First-principles data

Mg2AlGa3O8 (R-3m) | RPA@r2SCAN | enthalpy of formation -2.66 eV per atom
YLaCd4 (F-43m) | DFT (PBEsol) | atomic volume 24.0 Å3/atom
zinc blende CdTe | AFQMC | atomic volume 34.4 Å3/atom; vs experiment: volume 34.01 Å³/atom (diffraction)
IrGe2 (I4/mcm) | hybrid DFT (HSE06) | lowest zone-centre optic mode frequency (negative when imaginary) 76.53 cm^-1